DFT results

CsNaCdS2 (I-4m2) by TPSS -> hole conductivity effective mass (directional harmonic mean) 0.923 mₑ
InGa4As4Sb (Cm) by PET-OMAD-S (machine-learned potential) -> formation energy from the elements -0.24 eV/atom
SrAgO2 (P4/mmm, #123), +1.6% strain along [001], no Poisson relaxation by BEEF-vdW -> average DOS within approximately ±0.2 eV of the Fermi level 0.171 states/eV per atom, average vF 7.707 10⁵ m/s, ΔE vs. the undeformed cell 1.338 meV atom⁻¹, σ (uniaxial, tension positive) 1.926 GPa
Ba2SnPbO6 (Fm-3m, #225) by MS-PBEl -> formation energy from the elements -1.90 eV/atom
LaSF (lanthanum fluoride sulfide) (R-3m, #166) by WC -> theoretical Eg 2.82 eV; vs observed: LaSF (P4/nmm): band gap 2.71 eV (powder, diffuse reflectance)
TiAuAl (P-6m2, #187) by DFT (LDA) -> formation energy from the elements -0.52 eV/atom
LaNiO2 (P4/mmm), -0.8% biaxial strain in the (001) plane by DFT-PBEsol (remark: without LO-TO splitting) -> ω_max(Γ) 577 1/cm
TaNi5 (F-43m), -2.4% uniaxial strain along [111] by DFT-PBEsol -> lowest q = 0 optical phonon frequency ν_opt (minus sign if imaginary) 94.86 1/cm
Mg4CdO5 (C2/m, #12) by DFT-PBEsol -> conduction-band effective mass 0.30 mₑ
SnGe4Se4Te (R3m, #160), +1.5% biaxial strain parallel to (0001) by DFT (LDA) -> V/N 23.5 Å³/atom
La2Cu2SbP (P-6m2, #187) by DFT-PBEsol -> electrical resistivity at 300 K 94.0 uOhm cm
Sc4C3 (I-43d) by DFT-r2SCAN -> theoretical min. direct gap 0.581 eV
CN2OS2 (P212121) by rVV10 -> bulk modulus 13 GPa
BaSr2MgTe4 (Cmmm, #65) by DFT-r2SCAN -> formation energy from the elements -1.75 eV/atom
Fe3In (Pm-3m, #221) by HISS -> V/N 14.6 Å³/atom
K2HgSe2 (I4/mmm, #139) by DFT-PBEsol -> theoretical min. direct gap 1.664 eV
Cs3RbAu2AsP (Pm, #6), constrained to the Cs3KAu2AsP lattice by DFT-r2SCAN (remark: doubtful) -> static εr 12.5
δ′-niobium mononitride by BEEF-vdW -> V/N 10.8 Å³/atom; vs observed: volume 10.55 Å³/atom (diffraction)
SrRhIrGe2 (I-4m2, #119) by DFT-r2SCAN -> electrical resistivity at 300 K 17.0 uOhm cm
CsFeF6 (R-3m, #166) by rSCAN -> magnetization M 0.38 μ_B/atom
MgYPt2Si2 (P-3m1, #164) by DFT-r2SCAN -> c-axis resistivity scaling figure of merit (ρ0λ) 23.39 10⁻¹⁶ Ω m²
Co2ZnSn (Fm-3m, #225), +0.8% biaxial strain parallel to (110) by PET-OMat-S (machine-learned potential) -> ΔE vs. the undeformed cell 1.317 meV atom⁻¹, average in-plane stress (σxx + σyy)/2 (tensile > 0) 1.908 GPa
CdO (Fm-3m) by rVV10 -> average DOS within approximately ±0.4 eV of the Fermi level 0.323 states/eV per atom, highest phonon frequency at q = 0 for the cell used in the calculation 393.8 1/cm
Li4OBrI (I4mm, #107) by DFT (LDA) -> conduction-band effective mass 0.81 mₑ
Bi3GaP4 (Pm, #6) by DFT (LDA) -> average DOS within approximately ±0.2 eV of the Fermi level 0.241 states/eV per atom
HgTe (mercuric telluride) (F-43m, #216), +1.5% biaxial strain parallel to (110) by DFT-PBEsol (remark: without LO-TO splitting) -> ω_max(Γ) 106 1/cm; vs observed: HgTe (zinc blende, F-43m): highest zone-centre phonon 116 cm⁻¹ (film, 1.5 K, resonant Raman scattering)
NaLi2Bi (R3m, #160) by DFT-HSE06 -> theoretical min. direct gap 0.493 eV
K2SnSeTe (P21/m, #11) by DFT-r2SCAN -> conduction-band effective mass 0.36 mₑ
double perovskite strontium aluminum tantalate by DFT-PBEsol (remark: without LO-TO splitting) -> ω_max(Γ) 859 1/cm
LuAgSSe (R-3m, #166) by DFT-r2SCAN -> formation energy from the elements -1.38 eV/atom
LaAuTe2 (Pnnm, #58) by DFT-HSE06 -> calculated density 6.994 g cm⁻³, average distance from each atom to its closest neighbor 2.767 Å, lattice parameter along the a axis 7.125 Å, b 8.063 Å, cell parameter along the c axis 4.886 Å, avg. 1NN shell distance (Te site) 2.610 Å
AgGeSeS2 (C2/m, #12) by rVV10 -> bulk modulus 30 GPa